Calculated properties

GGA-PBE run on Ni4GeSi3 (R3), -2% biaxial strain in the (0001) plane finished: volume = 11.8 Å³/atom
r²SCAN run on tetragonal Hf2Rh (I4/mcm, #140), (100) plane strained biaxially by +2% finished: volume = 19.6 Å³/atom
GFN1-xTB (tight binding) run on B2NP (P-6m2) (remark: doubtful: it relaxed to a cell whose proportions differ from the given one's by over 8%) finished: bulk modulus = 107 GPa
GGA-PBEsol run on cubic NaBi2 (Fd-3m, #227) finished: volume = 33.5 Å³/atom
GGA-PBEsol run on rhombohedral Hf2WMo2C5 (R-3m, #166), (0001) plane strained biaxially by -1% finished: density of states within about 0.2 eV of the Fermi level = 0.457 states/eV per atom, energy relative to the unstrained cell = 4.111 meV/atom, mean in-plane stress, positive in tension = -5.555 GPa
SCAN run on orthorhombic ordered Sn0.5Si0.5O2 (Cmmm, #65) finished: electron effective mass = 0.30 m_e
GGA-PBE run on fcc Ir (Fm-3m), at 4 GPa finished: volume = 14.3 Å³/atom [measured: Ir (Fm-3m) at ambient pressure: volume 14.15 Å³/atom (diffraction)]
revPBE run on trigonal PdInSn2 (P-3m1, #164), (10-10) plane strained biaxially by +1.2% finished: density of states within about 0.2 eV of the Fermi level = 0.399 states/eV per atom, mean Fermi velocity = 7.557 10⁵ m/s
AM05 run on CrNiSe2 (P-3m1) finished: theoretical band gap = 0.00 eV
PET-OMat-S+D3(BJ) (machine-learned potential) run on trigonal GeTi3O8 (P312, #149), ε_[0001] = -3%, uniaxial finished: lowest optical phonon at the zone centre (negative if imaginary) = -55.87 cm⁻¹
LDA (VWN) run on LaYO3 (R-3c) finished: theoretical smallest direct gap = 4.231 eV
GGA-PBEsol run on HfTi3Si2Ge2 (Pm), -0.75% biaxial strain in the (001) plane finished: density of states within about 0.2 eV of the Fermi level = 0.303 states/eV per atom, energy relative to the unstrained cell = 1.532 meV/atom, mean in-plane stress, positive in tension = -1.985 GPa
GGA-PBEsol run on TiTa3Co8 (P-4m2) finished: density of states within about 0.4 eV of the Fermi level = 1.398 states/eV per atom, spin polarisation near the Fermi level = -10.46 %, largest spin moment on one atom = 0.322 μB
PBE+D3 run on InGa2Al3As6 (Pm), +4.5% shear strain between [010] and [001] finished: theoretical smallest direct gap = 0.829 eV
r²SCAN run on KYSn2O6 (Amm2), at 7.5 GPa finished: volume = 12.7 Å³/atom
DFT-LDA run on In2Al3SbAs4 (Cm) (remark: doubtful: the gap is so narrow that the bands may be crossed or inverted) finished: theoretical smallest direct gap = 0.114 eV
GGA-PBEsol run on Bh CoPt (P-6m2, #187), same cell size and shape as CoAg finished: mean distance to the nearest neighbour = 2.666 Å, mean distance from the Pt site to its 12 nearest neighbours = 2.692 Å
GGA-PBEsol run on Cu2HgSiSe4 (I-4), at 4 GPa finished: volume = 21.0 Å³/atom
Stillinger-Weber (force field) run on zinc-blende ZnS (F-43m), +1.5% biaxial strain in the (001) plane finished: lowest optical phonon at the zone centre (negative if imaginary) = 466.9 cm⁻¹
WC run on GaAl3Sb2As2 (Pm), +2% uniaxial strain along [010], other dimensions held finished: theoretical band gap = 0.26 eV
GGA-PBEsol run on CaCl2-type CaBr2, ε_[010] = +1%, uniaxial finished: lattice constant a = 6.465 Å, lattice constant b = 6.919 Å, lattice constant c = 4.292 Å, density = 3.457 g/cm³, mean distance to the nearest neighbour = 2.870 Å, shortest distance from Ca to its first shell of neighbours = 2.870 Å [measured: CaBr2 (Pnnm): a = 6.584, b = 6.871, c = 4.342 Å (diffraction, on the paper's own axes); unstrained CaBr2 (rhombic, Pnnm): density 3.38 g/cm³]
GGA-PBE run on tetragonal Sr2ZnN2 (I4/mmm, #139), (001) plane strained biaxially by +2% finished: energy relative to the unstrained cell = 6.207 meV/atom, mean in-plane stress, positive in tension = 2.444 GPa
GGA-PBEsol run on orthorhombic In2O3 (Fdd2, #43) finished: density = 7.524 g/cm³, mean distance to the nearest neighbour = 2.120 Å, lattice constant a = 10.35 Å, lattice constant b = 14.95 Å, lattice constant c = 3.170 Å, mean distance from the In site to its 4 nearest neighbours = 2.168 Å [measured: In2O3 (D5_3, Ia-3): density 7.179 g/cm³]
PET-MAD-S 1.6 (machine-learned potential) run on orthorhombic CsTlIF2 (Imm2, #44) finished: formation energy = -1.97 eV/atom